Simulation summary

When Th2S3-type Ti2O3 [Pnma, orthorhombic] is calculated with GGA-PBE, the unit-cell parameter a is 7.880 Å, the unit cell dimension b is 2.854 Å, the lattice parameter c is 8.196 Å, the density is 5.180 g/cm^3, the average nearest-neighbor distance is 2.054 Å and the min. internuclear distance is 2.002 Å. In the lab, it shows a = 7.825, b = 2.851, c = 8.097 Å (powder, X-ray diffraction, on the paper's own axes). In the lab, Ti2O3 (R-3c) shows a density of 4.56 g/cm³.
When InCuPI (11-20) [R3m, rhombohedral] (6.2 Å thick film) is calculated with GGA-PBE, the electron affinity is 4.20 eV.
When Se substituting for Br in LiH2OBr [Cmcm] (1 in 8) is calculated with GGA-PBEsol, the unit-cell parameter a is 8.169 Å, the unit cell dimension b is 7.819 Å, the lattice parameter c is 7.689 Å, the ⟨dNN⟩ (dopant site, 2-fold coordination) is 2.276 Å and the change in average atomic volume is -0.043 %.
When 15R-ZnS [R3m] is calculated with GGA-PBEsol, the unit-cell parameter a is 3.783 Å, the lattice parameter c is 46.43 Å, the density is 4.217 g/cm^3, the average nearest-neighbor distance is 2.318 Å and the min. internuclear distance is 2.317 Å. In the lab, ZnS (R3m) shows a = 3.82, c = 46.8 Å (15R, hexagonal axes). In the lab, ZnS (wurtzite, P63mc) shows a density of 4.102 g/cm³.
We ran PBE+D4 on a sheet of BP and found that its average in-plane Young's modulus Y2D is 139.6 N/m.
When substitutional copper on the tin site (Cu_Sn) in beta-SnTe (site fraction 1/16) is calculated with GGA-PBEsol, the unit-cell parameter a is 6.266 Å, the ⟨dNN⟩ (dopant site, 6-fold coordination) is 2.946 Å and the change in average atomic volume is -0.572 %.
We ran SevenNet-0 (machine-learned potential) on Pd2Si (10-10) [P-62m, hexagonal] (11.2 Å thick film) and found that its surface formation energy is 1.04 J m-2.
We ran HSE06@PBE on the (100) surface of Al5NP4 [Imm2] (3.7 Å film) and found that its calculated band gap is 2.91 eV.
We ran MS2 on 2H-SiC (11-20) (slab thickness 9.2 Å, H-passivated) (remark: doubtful: it includes the strain energy of another functional's geometry) and found that its surface energy referenced to the bulk and molecular H2 is -0.159 J m-2.
When 2H-MoTe2 [P63/mmc, hexagonal] is calculated with rev-vdW-DF2, the volume is 25.4 Å³ per atom. In the lab, it shows a volume of 24.96 Å³/atom (diffraction).
When rock-salt ZrN (001) (13.8 Å thick film) is calculated with vdW-DF, the work function is 2.16 eV. Experiment gives ZrN (Fm-3m) a work function of 3.9 eV.
We ran GGA-PBEsol on CdHgTe2 [P3m1] and found that its unit-cell parameter a is 4.593 Å and its lattice parameter c is 7.525 Å.
We ran HSE06@PBE on a sheet of α-SnSe [Pnma] (4 layers) and found that its calculated direct gap Eg,dir is 1.313 eV. As measured, bulk SnSe (orthorhombic (GeS-type, Pnma)) has a smallest direct gap of 1.07 eV (single crystal, 20 K, photoreflectance).
We ran GGA-PBE on the (0001) surface of TaGeSi [P3212] (11.2 Å film) and found that its surface formation energy is 2.00 J m-2.
We ran SCAN on C14 Al2Hf and found that its near-Fermi-level density of states (DOS, window half-width ≈ 0.4 eV) is 0.320 states/eV per atom.
When In2AlSc3N6 (100) [C2/m, monoclinic] (4.7 Å thick film) is calculated with GGA-PBE, the work function is 3.57 eV.
When alpha-quartz GeO2 (0001) (9.5 Å thick film) is calculated with GGA-PBEsol, the surface formation energy is 0.67 J m-2.
When Al2CuCo [Cmme, orthorhombic] is calculated with GGA-PBE, the unit-cell parameter a is 5.020 Å, the unit cell dimension b is 7.906 Å, the lattice parameter c is 5.042 Å, the density is 5.857 g/cm^3, the average nearest-neighbor distance is 2.504 Å and the min. internuclear distance is 2.501 Å.
We ran GGA-PBE on a neutral arsenic vacancy defect (Vac_As) (site 2 of 2) in Al2In2As3P [Fmm2, orthorhombic] (40-atom simulation cell, with respect to the elemental phases) and found that its energy of formation is 2.98 eV.
We ran r²SCAN on NaKSb2O6 [R3, rhombohedral] (remark: doubtful) and found that its hole effective mass (harmonic mean over directions) is 4.575 mₑ.
We ran optB88-vdW on a sheet of PbSnI6 [R3] (2 layers) and found that its electron affinity is 5.62 eV.
When a neutral Cu interstitial in HfZrO4 [P-4m2] (24-atom cell, from the pure elements) is calculated with r²SCAN (remark: doubtful: it includes the strain energy of another functional's geometry), the energy of formation is 6.37 eV.
We ran RPBE on FeCo (010) [Cmmm, orthorhombic] (16.0 Å thick film) (remark: doubtful: it includes the strain energy of another functional's geometry) and found that its surface formation energy is 2.24 J m-2.
We ran GGA-PBE on Pd2Cu2Zr3Si2 [Amm2, orthorhombic] and found that its near-Fermi-level density of states (DOS, window half-width ≈ 0.4 eV) is 0.466 states/eV per atom.
When Ni2MgP (100) [Pnma, orthorhombic] (12.8 Å thick film) is calculated with r²SCAN, the work function is 3.43 eV.
We ran GGA-PBEsol on PdNa2C2 (11-20) [P-3m1, trigonal] (4.5 Å thick film) and found that its calculated band gap is 1.23 eV. Experimentally, bulk PdNa2C2 (P-3m1) has a smallest direct gap of 2.09 eV (powder, diffuse reflectance).
When a neutral thallium vacancy defect (Vac_Tl) in NaCl-type TlBr (32-atom simulation cell, Br-rich chemical potentials) is calculated with r²SCAN (remark: doubtful: it includes the strain energy of another functional's geometry), the energy of formation is 0.17 eV.
We ran optB88-vdW on an isolated sheet of NbSe2 [R-3m, rhombohedral] (4 monolayers) and found that its cleavage energy is 0.43 J m-2.
We ran GGA-PBE on TaScC2 (11-20) [R-3m, rhombohedral] (7.9 Å thick film) and found that its work function is 3.94 eV.
We ran GGA-PBE on a neutral arsenic vacancy defect (Vac_As) in Ga3AsSb2 [P3m1, trigonal] (24-atom supercell) and found that its near-Fermi-level density of states (DOS, window half-width ≈ 0.4 eV) is 0.169 states/eV per atom.
When In4AlGa3N8 [Pm] is calculated with HSE06@PBE, the calculated band gap is 1.43 eV.
When BiP (11-20) [R3m, rhombohedral] (10.2 Å thick film) is calculated with PW91, the calculated band gap is 0.28 eV.